{"compound": "Ti4MoCo3", "space_group": "P4/mmm", "method": "r²SCAN", "computed band gap [eV]": 0.0}
{"compound": "Ta5W4 (1 1 0) surface", "space_group": "I4/mmm", "method": "r²SCAN", "vacuum work function [eV]": 4.8}
{"compound": "BiTa3O9", "space_group": "P21/m", "method": "r²SCANh", "volume [Å³/atom]": 13}
{"compound": "InSe", "space_group": "P-3m1", "system": "neutral In vacancy", "method": "r²SCAN+rVV10", "change in total supercell magnetisation on introducing a vacancy [μ_B]": 0.00}
{"compound": "VCr", "space_group": "Pm-3m", "system": "(310) surface, no spin", "method": "PBEsol", "surface energy σ [J m-2]": 3.5}
{"compound": "CaPdPb", "space_group": "Pnma", "system": "no spin", "method": "r²SCAN+rVV10", "volume [Å³/atom]": 23, "measured": "CaPdPb (P-62m): volume 23.00 Å³/atom (diffraction)"}
{"compound": "Ca5Rh14B10 (0 1 1) surface", "space_group": "Fmmm", "method": "r²SCAN", "surface energy σ [J m-2]": 2.0}
{"compound": "BaCd11", "space_group": "I41/amd", "system": "(100) surface", "method": "r²SCAN", "surface energy σ [J m-2]": 0.7}
{"compound": "Zr2Co", "space_group": "Fd-3m", "method": "r²SCAN", "E_form [eV atom⁻¹]": -0.1, "measured": "Zr2Co (I4/mcm): formation enthalpy -79.3 kJ/mol (by direct synthesis calorimetry)"}
{"compound": "Ti3AlO (1 0 0) surface", "space_group": "Pm-3m", "system": "sites: 1", "method": "RPA, on RPBE's structures", "ΔE_H* (RPA) [eV]": -0.40}
{"compound": "La5Sb4Br", "space_group": "Immm", "system": "(105) surface", "method": "r²SCAN+rVV10", "surface energy σ [J m-2]": 0.7}
{"compound": "Sr2Zn5Ga3", "space_group": "P4mm", "method": "r²SCAN", "r2SCAN full-QHA average linear CTE at 300 K [ppm/°C]": 22.0, "r²SCAN fraction of the positive part of CTE(300 K) compensated by modes with γ_i < 0 [%]": 0.00}
{"compound": "OF2", "space_group": "Pnma", "method": "r²SCAN+rVV10", "single-particle level of the hole polaron measured from the VBM [eV]": 1.10, "self-trapped hole (STH) binding energy [eV]": 0.387}
{"compound": "Ni2Te3O8", "space_group": "C2/c", "method": "HSE06", "computed band gap [eV]": 4.3}
{"compound": "Ca3PdN", "space_group": "Pm-3m", "method": "r²SCAN+rVV10", "compression modulus [GPa]": 62}
{"compound": "CuSn2Sb3", "space_group": "Cc", "system": "(13-1) surface", "method": "r²SCAN", "surface energy σ [J m-2]": 0.5}
{"compound": "melilite-type Ba2ZnGe2O7", "method": "r²SCAN+rVV10", "volume [Å³/atom]": 16}
{"compound": "Ga3V(NO2)4(NO3)16", "space_group": "C2", "system": "(10-1) surface", "method": "r²SCAN+rVV10", "remark": "perhaps lowered by a distortion", "surface energy σ [J m-2]": 0.2}
{"compound": "Hf3GeN (1 3 0) surface", "space_group": "Cmcm", "method": "r²SCAN", "surface energy σ [J m-2]": 1.6}
{"compound": "gamma-Cu3SbS3 (0 1 1) surface", "method": "r²SCAN", "surface energy σ [J m-2]": 0.3}
{"compound": "Ca4N2S", "space_group": "I41/amd", "system": "(001) surface", "method": "r²SCAN+rVV10", "ionization potential (IP) [eV]": 3.1}
{"compound": "Sr2SnSe3F2", "space_group": "Pnma", "method": "DD-r²SCANH with spin-orbit coupling", "DD-r²SCANH direct–fundamental gap difference E_g,dir − E_g [eV]": 0.00}
{"compound": "double perovskite Ba2ZnWO6", "method": "G0W0 from r²SCAN (with r²SCAN's spin-orbit coupling added)", "computed lowest direct G₀W₀ quasiparticle gap including SOC [eV]": 4.87, "computed direct QP gap minus fundamental QP gap (G_0W_0, SOC included) [eV]": 0.06}
{"compound": "wurtzite-stannite Cu2CdSiSe4", "system": "neutral vacant Cu site (Vac_Cu), Cu-rich", "method": "r²SCAN", "E_form [eV]": 0.1}
{"compound": "ZnO", "space_group": "P42/mmc", "method": "r²SCAN", "ρ [g cm⁻³]": 5.72, "cohesive energy (E_coh) [eV atom⁻¹]": 3.45, "DOS(E_F) [per eV per atom]": 0.016, "measured": "ZnO (hexagonal, P63mc): cohesive energy 724 kJ/mol (atomization energy at 0 K); ZnO (zincite, P63mc): density 5.6 g/cm³"}
{"compound": "rock-salt MgS", "space_group": "Fm-3m", "method": "r²SCAN+rVV10", "E_form [eV atom⁻¹]": -1.7, "measured": "formation enthalpy -351.6 kJ/mol (298 K)"}
{"compound": "Pd5Sn2 (1 0 2) surface", "space_group": "Pnma", "method": "r²SCAN", "surface energy σ [J m-2]": 1.3}
{"compound": "Pt6ZnIn (3 3 1) surface", "space_group": "Fm-3m", "method": "r²SCAN", "surface energy σ [J m-2]": 1.6}
{"compound": "NaBa3NbO6", "space_group": "R-3c", "method": "the study of doping limits (r²SCAN, against HSE06's band edges)", "CBM energy minus n-type Fermi-level pinning energy [eV]": -0.03, "p-type doping limit above the VBM [eV]": 0.90}
{"compound": "Mg2Rh3Ga", "space_group": "Cmmm", "method": "r²SCAN", "ρ [g cm⁻³]": 8.32, "formation energy ΔE_cp relative to the most competing phases [meV per atom]": 6, "cohesive energy (E_coh) [eV atom⁻¹]": 4.41, "DOS(E_F) [per eV per atom]": 0.34}
{"compound": "Fe8Ga", "space_group": "I4/mmm", "method": "r²SCAN+rVV10", "ρ [g cm⁻³]": 8.07, "formation energy ΔE_cp relative to the most competing phases [meV per atom]": 18, "cohesive energy (E_coh) [eV atom⁻¹]": 4.76, "DOS(E_F) [per eV per atom]": 0.54}
{"compound": "Tl5Te3", "space_group": "I4/mcm", "method": "r²SCAN+rVV10", "elongation of the Wulff polyhedron": 1, "flatness of the Wulff polyhedron": 1.058, "Wulff area fraction of the main facet family [%]": 33, "weighted surface energy of the Wulff shape [J m-2]": 0.37, "ΔE_f (5 nm particle) [eV atom⁻¹]": -0.247, "equilibrium morphology sphericity": 0.97}